Simulation summary

[r2SCAN+D3] orthorhombic yttrium orthoferrite (space group Pnma, no. 62): formation energy per atom = -2.85 eV atom⁻¹
[DFT (PBE)] α-beryllium chloride (space group Ibam, no. 72): formation energy per atom = -1.47 eV atom⁻¹ [experimental value: formation enthalpy = -489.9 kJ/mol (α', 298 K)]
[DFT (PBE)] orthorhombic B2CsNbO6 (space group Pmn21, no. 31): formation energy per atom = -2.52 eV atom⁻¹
[PBE0] Sc3CrO6 (space group R-3): formation energy per atom = -3.42 eV atom⁻¹
[r2SCAN+D3] aragonite calcium carbonate: formation energy per atom = -2.47 eV atom⁻¹ [experimental value: formation enthalpy = -1207.1 kJ/mol (aragonite)]
[revPBE] triclinic Ce6S17Si4 (space group P-1, no. 2): formation energy per atom = -1.40 eV atom⁻¹
[DFT (PBE)] full-Heusler Co2FeGe: formation energy per atom = -0.15 eV atom⁻¹ [experimental value: formation enthalpy = -46 kJ/mol (give or take 0.022, at 298 K, by direct synthesis calorimetry)]
[optB88-vdW] half-Heusler titanium cobalt antimonide: formation energy per atom = -0.65 eV atom⁻¹
[B3LYP] orthorhombic perovskite neodymium scandate: formation energy per atom = -3.81 eV atom⁻¹
[r2SCAN, corrected for spin-orbit coupling] monoclinic BaS2Sn (space group P21/c, no. 14): formation energy per atom = -1.50 eV atom⁻¹
[optB86b-vdW] tetragonal lead tetroxide (space group P42/mbc, no. 135): formation energy per atom = -1.12 eV atom⁻¹ [experimental value: formation enthalpy = -718.6 kJ/mol (298 K, Kubaschewski thermochemical tables)]
[vdW-DF3-opt2] L12 uranium trialuminide: formation energy per atom = -0.13 eV atom⁻¹ [experimental value: formation enthalpy = -108.4 kJ/mol, or -0.2808 eV/atom (298 K, adiabatic calorimetry)]
[HSEsol] OsTe2 (space group Pa-3): formation energy per atom = -0.29 eV atom⁻¹
[MACE-MPA-0 (a learned potential that was trained on PBE), at its own relaxed structure and not DFT's] cubic lithium fluoride (space group Fm-3m, no. 225): formation energy per atom = -2.94 eV atom⁻¹ [experimental value: formation enthalpy = -616 kJ/mol (rock salt)]
[vdW-DF-cx] ZrCl3 (space group P63/mcm): formation energy per atom = -1.93 eV atom⁻¹ [experimental value: ZrCl3 (phase not stated): formation enthalpy = -171 kcal/mol (298 K)]
[HSEsol] defect chalcopyrite mercury indium selenide: formation energy per atom = -0.58 eV atom⁻¹
[MACE-MPA-0 (a learned potential that was trained on PBE), at its own relaxed structure and not DFT's] β-potassium hexafluoroaluminate: formation energy per atom = -3.16 eV atom⁻¹ [experimental value: K3AlF6 (I41/a): formation enthalpy = -3358.1 kJ/mol]
[r2SCAN+D3] rhombohedral arsenic(III) iodide (space group R-3, no. 148): formation energy per atom = -0.20 eV atom⁻¹ [experimental value: formation enthalpy = -58.2 kJ/mol (D0_5, trigonal, 298 K)]
[vdW-DF-cx] Cu2MnIn (space group Fm-3m): formation energy per atom = 0.08 eV atom⁻¹
[r2SCANh] PrB6 (space group Pm-3m): formation energy per atom = -0.56 eV atom⁻¹
[DFT (PBEsol)] Rb3Ti3O(PO4)3(P2O7) (space group Pca21): formation energy per atom = -2.61 eV atom⁻¹
[DFT (r2SCAN)] cubic hafnium(IV) nitride: formation energy per atom = -1.79 eV atom⁻¹
[RPA] trigonal magnesium bromide (space group P-3m1, no. 164), lattice parameters and atomic positions from r2SCAN+rVV10: formation energy per atom = -1.79 eV atom⁻¹ [experimental value: formation enthalpy = -524.2 kJ/mol (powder, 298 K, solution calorimetry)]
[optB88-vdW] C15 LaPt2 (space group Fd-3m, no. 227): formation energy per atom = -1.12 eV atom⁻¹
[hybrid DFT (HSE06)] alpha-quartz-type gallium orthoarsenate (space group P3121, no. 152): formation energy per atom = -1.58 eV atom⁻¹ [experimental value: formation enthalpy = -240.6 kcal/mol (298 K)]
[PBE+D3] orthorhombic H3O6RbSe2 (space group P212121, no. 19): formation energy per atom = -1.10 eV atom⁻¹
[HSE06, corrected for spin-orbit coupling] cubic HfPtSn (space group F-43m, no. 216): formation energy per atom = -1.16 eV atom⁻¹
[RPBE] A15 GaMo3 (space group Pm-3n, no. 223): formation energy per atom = -0.15 eV atom⁻¹ [experimental value: formation enthalpy = -66.4 kJ/mol, or -0.172 eV/atom (powder, high-temperature direct synthesis calorimetry)]
[hybrid DFT (HSE06)] orthopyroxene manganese metagermanate: formation energy per atom = -1.85 eV atom⁻¹
[revTPSS] tetragonal B3Cr5 (space group I4/mcm, no. 140): formation energy per atom = -0.46 eV atom⁻¹ [experimental value: formation enthalpy = -248.9 kJ/mol, or -0.3225 eV/atom (tetragonal, 298 K)]
[MS2] Th2Se5 (space group Pbcn): formation energy per atom = -1.62 eV atom⁻¹
[BEEF-vdW] D024 Pd3Ti: formation energy per atom = -0.60 eV atom⁻¹ [experimental value: formation enthalpy = -260 kJ/mol (powder, direct synthesis calorimetry)]